DFT results

Calculations on tetragonal TiCo2Al2 (space group I4mm) (+2% uniaxial strain along [100]) with GGA-PBEsol yield a length of lattice vector c of 15.57 Å, a density ρ of 5.832 g cm⁻³, a mean nearest-neighbor separation of 2.470 Å, a distance from titanium to the closest atom in its first coordination shell of 2.513 Å, a longest center-to-vertex distance in the Ti coordination polyhedron of 2.972 Å and an average transverse strain of -0.719 %. Calculations on Ge2SbAsTe5 (space group P3m1) (+0.5% biaxial strain in the (0001) plane) with PBE0@PBE (remark: doubtful: the step to a band edge, which was taken from another method's bands, may not hold here) yield a computed E_gap of 0.88 eV. With optB88-vdW, we obtain for rhombohedral PbZnSiS4 (space group R3m) (at 1.5 GPa) a volume of 22.5 A^3/atom. With GGA-PBE, we obtain for orthorhombic AlIn3Sb2Bi2 (space group Fmm2) a longest center-to-vertex distance in the Al coordination polyhedron of 2.951 Å. Calculations on rhombohedral CaCdC2O6 (space group R-3) with AM05 yield a computed minimum direct band gap of 4.369 eV. When unstrained PbBr2 (Pnma) is measured, the volume is 30.34 Å³/atom (diffraction). Calculations on tetragonal plumbous bromide (PbBr2) (space group P42/mnm) (+0.5% biaxial strain in the (001) plane) with MACE-MPA-0+D3(BJ) (machine-learned potential) yield a volume of 38.3 A^3/atom. Calculations on SrNb2V2O11 (space group R-3m) with r²SCAN yield a largest single-site spin moment (m_max) of 0.000 μ_B. Calculations on trigonal InGa2BN4 (space group P3m1) (on the lattice of InAl2BN4) with B3LYP yield a computed E_gap of 2.75 eV. In experiments on MgTiO3 (R-3), the highest zone-centre phonon is 714 cm⁻¹ (powder, 293 K, Raman spectroscopy). With rigid-ion Morse (force field), we obtain for cubic perovskite magnesium titanium trioxide (remark: without LO-TO splitting) an ω_max(Γ) of 788 cm-1. With vdW-DF-cx, we obtain for Mg2Co3O5 (space group I-4m2) an E_f of -1.57 eV per atom. With GGA-PBE, we obtain for tetragonal K2CuFeH6 (space group P4/mmm) a magnetic moment per atom of 0.17 Bohr magnetons per atom. Calculations on orthorhombic Ru2RhNi (space group Pmmm) with GGA-PBEsol yield a DOS near EF (about ±0.2 eV) of 1.353 states/eV per atom and a mean Fermi velocity ⟨vF⟩ of 3.270 10⁵ m/s. With LDA, we obtain for CaBaO4 (space group P21/c) (remark: doubtful: it includes the strain energy of another functional's geometry) an E_f of -2.27 eV per atom. With r²SCAN, we obtain for cubic LiRu4Co3O12 (space group Im-3) a largest single-site spin moment (m_max) of 1.740 μ_B. With PBEsol+D3, we obtain for trigonal AlInGa2O6 (space group P-3m1) (+1% biaxial strain in the (0001) plane, other dimensions held) a computed minimum direct band gap of 2.013 eV. In the lab, CdS (P63mc) shows a band gap of 2.42 eV (wurtzite, at Γ). Calculations on wurtzite cadmium monosulfide with r²SCAN yield a computed minimum direct band gap of 1.615 eV. Calculations on hexagonal titanium(II) selenide (TiSe) (space group P63/mmc) (+1.2% biaxial strain in the (0001) plane) with SevenNet-l3i5 (machine-learned potential) yield a strain energy per atom of 2.259 meV atom⁻¹ and an average in-plane stress (tensile positive) of 1.639 GPa. With PBE+D3(BJ), we obtain for hexagonal indium(II) sulfide (InS) (space group P63/mmc) an arithmetic mean of the Voigt and Reuss shear moduli of 16.26 GPa, an isotropic Young's modulus in the Voigt–Reuss–Hill (VRH) scheme of 41.31 GPa, a second-order elastic constant C11 of 74.16 GPa, a second-order elastic constant C12 of 24.76 GPa and a second-order elastic constant C13 of 13.39 GPa. Calculations on monoclinic La2ScFeO6 (space group Pm) with PET-OMat-S (machine-learned potential) yield a compression modulus of 88 GPa. With r²SCAN, we obtain for orthorhombic barium diiodide (space group Pnma) (+4.5% biaxial strain in the (001) plane) a lowest zone-center optical phonon frequency (negative if imaginary) of 19.03 cm-1. Calculations on hexagonal K2Hg2AsSb (space group P-6m2) with MACE-MPA-0+D3(BJ) (machine-learned potential) yield a volume of 31.1 A^3/atom. Calculations on trigonal In4PAsSb2 (space group P3m1) with PET-MAD-S 1.6 (machine-learned potential) (remark: without LO-TO splitting) yield an ω_max(Γ) of 302 cm-1. With GGA-PBEsol, we obtain for trigonal Pd2Mg3 (space group P-3m1) (remark: without LO-TO splitting) an ω_max(Γ) of 289 cm-1. Calculations on fcc Ca (space group Fm-3m) (-2% uniaxial strain along [001]) with GGA-PBEsol yield a DOS near EF (about ±0.2 eV) of 1.309 states/eV per atom. With LDA, we obtain for tetragonal Al2AsSb (space group P-4m2) a hole conductivity effective mass (directional harmonic mean) of 0.159 m_0. Calculations on cubic Al3Zn (space group Pm-3m) with PET-OMat-S (machine-learned potential) yield a volume of 16.3 A^3/atom. Calculations on monoclinic AlGaAs2 (space group Cm) (Cm order with 56% unlike pairs) with GFN1-xTB (tight binding) yield a volume of 22.8 A^3/atom. With GGA-PBE, we obtain for trigonal CaMg2Sb2 (space group P-3m1) (+2.4% biaxial strain in the (10-10) plane) a strain energy per atom of 7.589 meV atom⁻¹ and an average in-plane stress (tensile positive) of 1.712 GPa. With GGA-PBE, we obtain for tetragonal TlKPb2I6 (space group P4/mmm) a computed E_gap of 1.17 eV. Calculations on monoclinic K3GdP2O8 (space group P21/m) with PBE+U yield a computed k-mesh bandgap (can be wider than the actual bandgap, values under 0.1 eV given as 0) of 4.94 eV. Calculations on cubic TiNbCu4 (space group F-43m) (+3% biaxial strain in the (001) plane) with SevenNet-0 (machine-learned potential) yield a strain energy per atom of 9.884 meV atom⁻¹ and an average in-plane stress (tensile positive) of 3.809 GPa. With MACE-MPA-0 (machine-learned potential), we obtain for rhombohedral Sr3W2O9 (space group R-3c) a volume of 13.8 A^3/atom.